Calculated properties

PET-OMat-S+D3(BJ) (machine-learned potential) run on hexagonal NiSrO3 finished: volume = 11.9 Å³ per atom
DFT (PBEsol) run on tetragonal NiSiP2 [P-4m2] finished: ΔH_f = -0.30 eV atom⁻¹
WC run on tetragonal Ga2Ba3O6 [I4/mmm] finished: m_e* = 0.31 m_0
hybrid DFT (HSE06) run on Au2Se [Pn-3m] finished: theoretical minimum vertical band gap = 2.737 eV, directional harmonic mean hole mass ⟨1/m_h*⟩⁻¹ = 0.692 m_0, shear modulus (VRH average) = 4.79 GPa, Hill-averaged Young's modulus = 13.99 GPa, elastic stiffness c11 = 63.72 GPa, elastic stiffness c12 = 56.83 GPa
DFT (PBEsol) run on tetragonal CdCs2F4 [I4/mmm] finished: ΔH_f = -2.53 eV atom⁻¹
sX-LDA run on hexagonal CdS, sheared by +1.5% between the [0001] and [11-20] axes finished: theoretical minimum vertical band gap = 1.747 eV [experiment: unstrained CdS (greenockite, P63mc): band gap = 2.4 eV]
DFT (LDA) run on MoSn4S8Se2 [P3m1] finished: density of states N(E) averaged over approximately E_F ± 0.4 eV = 0.208 states/eV per atom
DFT (PBEsol) run on SrCuSb [P4/nmm], on the lattice of SrCuBi (remark: doubtful: differences from other cells or methods may come from unequal k-meshes, smearings or other settings) finished: bulk modulus B_0 = 37 GPa
DFT (r2SCAN) run on monoclinic Sn4GeSiC2 [Pm], ε_[100] = +3%, uniaxial finished: volume = 22.8 Å³ per atom
DFT (r2SCAN) run on monoclinic ZrTiO4 [C2/m] finished: volume = 13.4 Å³ per atom
SOGGA run on hexagonal Ni13Pd3 [P-6m2] finished: total magnetic moment per atom = 0.57 μ_B/atom
HSE06+D3 run on CO2 [R-3c], at 3 GPa finished: volume = 12.3 Å³ per atom [experiment: CO2 (Pa-3) at ambient pressure: volume = 14.82 Å³/atom (150 K, diffraction)]
DFT (r2SCAN) run on stannite CdCu2SiTe4 finished: directional harmonic mean hole mass ⟨1/m_h*⟩⁻¹ = 0.195 m_0, shear modulus (VRH average) = 24.09 GPa, Hill-averaged Young's modulus = 63.34 GPa, elastic stiffness c11 = 80.23 GPa, elastic stiffness c12 = 48.91 GPa
MGGAC run on KTi2F7 [Cmmm] finished: density of states N(E) averaged over approximately E_F ± 0.2 eV = 0.440 states/eV per atom, spin polarization near the Fermi level = 100 %, largest local spin magnetic moment μ_spin = 0.933 μB
hybrid DFT (HSE06) run on tetragonal Co3Ba2Sb2O2 [I4/mmm] (remark: doubtful) finished: total magnetic moment per atom = 0.26 μ_B/atom
DFT (r2SCAN) run on trigonal Hf7TaN4 [P3m1], under biaxial strain of +1.6% in the (0001) plane finished: length of lattice vector a = 3.252 Å, length of lattice vector c = 20.33 Å, ρ = 13.25 g/cm3, mean nearest-neighbor separation = 2.259 Å, minimum first-shell distance around N = 2.225 Å, distance from N to its farthest first-shell neighbor = 2.284 Å
DFT (LDA) run on tetragonal Zn4Ag4Au [I4/mmm] finished: density of states N(E) averaged over approximately E_F ± 0.2 eV = 0.288 states/eV per atom
DFT (PBEsol) run on monoclinic Al7P6Sb [Cm], ε_[010] = +1.5%, uniaxial finished: volume = 21.7 Å³ per atom
PBEsol+DMFT run on monoclinic NiPt2Fe3 [C2/m], under an applied pressure of 6 GPa finished: largest persistent d-electron local moment in the paramagnet = 2.345 μB, largest instantaneous d-shell moment m_inst = 2.664 μB
vdW-DF-cx run on rhombohedral ZnCu2PdY4 [R-3m] finished: ΔH_f = -0.43 eV atom⁻¹
DFT (PBEsol) run on cubic GaNiPdTi [F-43m] finished: lowest Γ-point phonon frequency excluding acoustic modes (imaginary reported as negative) = 89.38 cm-1
DFT (r2SCAN) run on GeSi3C3Sn [P3m1], -3% uniaxial strain along [0001], other dimensions held finished: density of states N(E) averaged over approximately E_F ± 0.4 eV = 0.100 states/eV per atom, uniaxial normal stress (compression negative) = -11.87 GPa
DFT (r2SCAN) run on monoclinic Mo3Ti5C2N2 [C2] finished: ΔH_f = -0.82 eV atom⁻¹
rVV10 run on triclinic C9H7P3 [P-1] finished: volume = 12.9 Å³ per atom